Task: estimate the r2SCAN+rVV10 result for RbBiSe₂ (R-3m).
Answer: volume 31.6 Å³/atom

Task: estimate the r2SCAN result for Ba12MgAu5 (Immm).
Answer: volume 43.5 Å³/atom

Task: estimate the r2SCAN result for CaInF₃ (R3m).
Answer: volume 17.6 Å³/atom

Task: estimate the r2SCAN result for Rb₂BaPu₂O₇ (I4/mmm).
Answer: volume 17.8 Å³/atom

Task: estimate the r2SCAN result for Ti₂Zn₁₇ (R-3m).
Answer: volume 14.4 Å³/atom

Q: What does r2SCAN+rVV10 give for La₄IrAsS₂ (P2/m)?
A: The volume is 27.0 Å³/atom.

Q: What does r2SCAN give for Hf₂Au₈Al (Immm)?
A: The volume is 18.1 Å³/atom.

Task: estimate the r2SCAN+rVV10 result for Tl₄Au₆S₅ (P31m).
Answer: volume 25.6 Å³/atom

Task: estimate the r2SCAN+U result for Co2As2O7 (P1).
Answer: volume 11.9 Å³/atom
Measurements on Co2As2O7 (P-1) find a volume of 11.81 Å³/atom (295 K, diffraction).

Q: What does r2SCAN+U give for V6F13 (P-1)?
A: The volume is 14.1 Å³/atom.

Task: estimate the r2SCAN result for Sr₂Au₄Ga₃Si (P-4m2).
Answer: volume 21.1 Å³/atom

Q: What does r2SCAN give for Ag₂MgAsS₄ (I-4)?
A: The volume is 23.2 Å³/atom.

Task: estimate the r2SCAN+rVV10 result for C₂₆H₂₀Mn₂N₄O₁₂P₂ (P-1).
Answer: volume 10.2 Å³/atom

Q: What does r2SCAN+rVV10 give for NaAgCl₅ (C2/c)?
A: The volume is 29.0 Å³/atom.

Q: What does r2SCAN+rVV10 give for C18H17NO3S (P-1)?
A: The volume is 9.1 Å³/atom.

Task: estimate the r2SCAN+rVV10 result for Tl₃PaGe₂Te₆ (C2/m).
Answer: volume 32.6 Å³/atom

Task: estimate the r2SCAN result for Y₃Ag₂Au (P4/mmm).
Answer: volume 23.5 Å³/atom

Q: What does r2SCAN give for Cs₂RbGa₉ (I-4m2)?
A: The volume is 25.6 Å³/atom.

Q: What does r2SCAN give for Pu₂H₅ (I4₁/amd)?
A: The volume is 10.8 Å³/atom.

Q: What does r2SCAN give for Ca₂Au₂In₃ (C2/m)?
A: The volume is 24.2 Å³/atom.

Q: What does r2SCAN give for Ti3InAl2 (P4/mmm)?
A: The volume is 17.0 Å³/atom.

Task: estimate the r2SCAN result for BaPd₃Al₂ (P6/mmm).
Answer: volume 19.3 Å³/atom

Q: What does r2SCAN give for SrCaB2O5 (Pbca)?
A: The volume is 12.6 Å³/atom.

Q: What does r2SCAN+U give for NaRuMo₂O₈ (C2/m)?
A: The volume is 14.6 Å³/atom.

Task: estimate the r2SCAN result for ordered Ti₂Ge₀.₅Si₀.₅N (P-6m2).
Answer: volume 12.5 Å³/atom

Task: estimate the r2SCAN result for Sr₂PbPuO₆ (P2₁/c).
Answer: volume 16.0 Å³/atom

Task: estimate the r2SCAN+U result for fluorite uranium dioxide.
Answer: volume 13.8 Å³/atom
Measurements on it find a volume of 13.63 Å³/atom (diffraction).

Q: What does r2SCAN+rVV10 give for C₁₈H₁₆N₂O₄ (P-1)?
A: The volume is 9.1 Å³/atom.
Experimentally, it has a volume of 9.92 Å³/atom (293 K, diffraction).

Q: What does r2SCAN+rVV10 give for Ca₆In₂NSe (Fm-3m)?
A: The volume is 27.9 Å³/atom.

Q: What does r2SCAN give for LaPt6Ga4 (P-6m2)?
A: The volume is 16.8 Å³/atom.

Task: estimate the r2SCAN result for VW₁₄Mo (Cmmm).
Answer: volume 15.7 Å³/atom

Q: What does r2SCAN give for Ti₄Ru₇Sb₆ (Im-3m)?
A: The volume is 17.3 Å³/atom.